Computed values

YLu3Cu4C4 [Amm2] was studied in r2SCAN, where its volume equals 15.0 Å³ per atom.

the Fe-Pt-Ni compound Fe₆PtNi [I4/mmm, #139] was studied in PBEsol+DMFT, where its theoretical band gap equals 0.00 eV.

CuScSeTe [R3m, #160] was studied in PBEsol, where its lattice constant a equals 4.309 Å, its lattice constant c equals 19.54 Å, its density equals 4.995 g/cm³ and its mean distance to the nearest neighbour equals 2.539 Å.

Within PBEsol, HfMo₂CrN₄ (hafnium molybdenum chromium nitride) [P6̄m2, #187] (14% unlike-species pairs, P6̄m2 ordering) is found to have a volume of 9.8 Å³ per atom.

Within HISS, Pd₂Ni₂SnGe (palladium nickel tin germanide) [C2/m, #12] is found to have a theoretical band gap of 0.00 eV.

Within SevenNet-l3i5 (machine-learned potential), the Hf-Ni-Li compound HfNi₄Li [F4̄3m, #216] is found to have a bulk modulus of 176 GPa.

Within r2SCAN, YbMn2Ge2 [I4/mmm] (+0.8% biaxial strain in the (001) plane) (remark: not the ground state; 4f levels left out) is found to have a theoretical band gap of 0.00 eV.

Within GFN1-xTB (tight binding), Al₂PAs [Pmn2₁, #31] is found to have a shear modulus (Hill average) of 32.95 GPa, a Young's modulus (Hill average) of 85.22 GPa, a Poisson's ratio (Hill average) of 0.293, a Vickers hardness (empirical estimate) of 4.975 GPa, a longitudinal speed of sound in a polycrystal of 6.035 km/s and a transverse speed of sound in a polycrystal of 3.263 km/s.

Within r2SCAN, SnGe₄S₃Te₂ [R3m, #160] (biaxially strained by +0.8% in the (0001) plane) is found to have a mean electron mass of 0.27 electron masses.

Within LDA, Ta8Ru3In [P4/mmm] is found to have a density of states within about 0.4 eV of the Fermi level of 0.876 states/eV per atom.

Within r2SCAN, CaSn₂S₃ (calcium tin sulfide) [P3̄m1, #164] is found to have an onset of strong absorption (10 per μm) of 2.054 eV, a reflectance at 589 nm of 37.88 %, a refractive index at 589 nm of 4.132, an extinction coefficient at 589 nm of 0.517, a refractive index at 193 nm of 1.135 and an extinction coefficient at 193 nm of 1.995.

hexagonal TaB₂ (biaxially strained by +3% in the (101̄0) plane) was studied in PBEsol, where its volume equals 9.4 Å³ per atom. When unstrained TaB2 (P6/mmm) is measured, the volume is 8.81 Å³/atom (diffraction).

Within r2SCAN, Cs₂Sr₂STe₂ [C2/m, #12] is found to have a density of 3.677 g/cm³, a mean distance to the nearest neighbour of 3.149 Å, a lattice constant a of 16.74 Å, a lattice constant b of 5.160 Å, a lattice constant c of 8.942 Å and a β of the conventional cell of 121.6 °.

Within PBEsol, HfV5 [Cmmm] is found to have a volume of 14.3 Å³ per atom.

Within r2SCAN, TaWSi₂C₄ [P3m1, #156] is found to have a density of 8.198 g/cm³, a mean distance to the nearest neighbour of 1.944 Å, a lattice constant a of 3.152 Å, a lattice constant c of 11.04 Å and a mean distance from the Ta site to its 4 nearest neighbours of 2.058 Å.

Cr6SnSi [P-3] was studied in LDA (remark: doubtful: it includes the strain energy of another functional's geometry), where its energy relative to the Pm-3 order equals -11.31 meV/atom.

Cs₂PtTeO₆ [P3̄m1, #164] was studied in revTPSS, where its energy of formation equals -1.20 eV per atom.

C14H4S12 [P-1] (at 6 GPa) was studied in CHGNet 0.3.0+D3(BJ) (machine-learned potential), where its volume equals 11.6 Å³ per atom. In the lab, C14H4S12 (P-1) at ambient pressure shows a volume of 15.67 Å³/atom (292 K, diffraction).

Within LDA, the V-Fe-Pt-Ni compound V₂Fe₂PtNi₃ [I4mm, #107] (at the lattice parameters of Mn₂Fe₂PtNi₃) is found to have a net moment of 0.70 μB per atom.

Within HSE06, SnBrI [Pnma, #62] (at the lattice parameters of SnClI) is found to have a theoretical band gap of 2.69 eV.

Ir₂Bi₅O₁₂ (iridium bismuth oxide) [C2/m, #12] was studied in SevenNet-0 (machine-learned potential), where its energy of formation equals -1.10 eV per atom.

Ti3ZrC3 [Cmcm] was studied in revTPSS, where its density of states within about 0.4 eV of the Fermi level equals 0.427 states/eV per atom.

BaScIrO₆ (barium scandium iridium oxide) [P312, #149] was studied in LDA, where its density of states within about 0.2 eV of the Fermi level equals 0.756 states/eV per atom, its spin polarisation near the Fermi level equals 40.45 % and its largest spin moment on one atom equals 0.806 μB.

the Pd-Cu-Ni compound Pd₂Cu₃Ni₂ [R3m, #160] was studied in SevenNet-0 (machine-learned potential), where its shear modulus (Hill average) equals 46.00 GPa, its Young's modulus (Hill average) equals 126.6 GPa, its elastic constant C11 equals 250.5 GPa, its elastic constant C12 equals 141.3 GPa, its elastic constant C13 equals 119.9 GPa and its elastic constant C33 equals 268.4 GPa.

C₈H₄N₂S₂ [P2₁/c, #14] (under an applied pressure of 6 GPa) was studied in SG4 (remark: doubtful), where its mean electron mass equals 3.69 electron masses.

Within r2SCAN, B1 HfC (remark: without LO-TO splitting) is found to have a top optical phonon of 421 cm⁻¹.

WAlO4 [Cmmm] (+0.75% uniaxial strain along [010]) was studied in PET-OMAD-S (machine-learned potential), where its volume equals 10.0 Å³ per atom. Experiment gives unstrained WAlO4 (C2/m) a volume of 9.78 Å³/atom (diffraction).

Within r2SCAN, NaSrHfNbO₆ [F4̄3m, #216] (biaxially strained by +2% in the (001) plane) is found to have a density of 5.869 g/cm³, a mean distance to the nearest neighbour of 2.172 Å, a shortest distance from Sr to its first shell of neighbours of 2.868 Å, a longest distance from Sr to its first shell of neighbours of 2.908 Å and a strain normal to the (001) plane of -0.795 %.

Within PBEsol, the W-Ta-Mo-Ru compound WTaMoRu₅ [Cm, #8] is found to have a volume of 14.4 Å³ per atom.

BaMgAsO₄F [C2/c, #15] was studied in SevenNet-0 (machine-learned potential), where its energy of formation equals -2.48 eV per atom.

HfGeSi2O8 [P3] was studied in optB88-vdW, where its hole mass (harmonic mean over directions) equals 2.309 m_e.

Within mBEEF, BaSrTl2I6 [R3] (+4.5% uniaxial strain along [0001]) is found to have a theoretical smallest direct gap of 3.994 eV.